{"formula": "fluorite-type cobalt disilicide", "case": "at a pressure of 3 GPa", "xc": "GFN1-xTB (tight binding)", "volume [A^3/atom]": 13, "expt.": "CoSi2 (Fm-3m) at ambient pressure: volume = 12.87 Å³/atom (diffraction)"}
{"formula": "MgZnO2", "sg": "P3m1", "case": "+2% biaxial strain in the (0001) plane", "xc": "GW (G₀W₀@LDA)", "theoretical E_g^dir [eV]": 3.664, "expt.": "MgZnO2 (alloy, P63mc): band gap = 4.5 eV (film)"}
{"formula": "ordered SnS1.5Se0.5", "sg": "Imm2", "case": "-2.4% [100] uniaxial strain", "xc": "GLLB-SC", "CBM effective mass [mₑ]": 0.41}
{"formula": "ordered Cs1.5K0.5AgAs", "sg": "Pm", "xc": "DFT (PBE)", "volume [A^3/atom]": 37}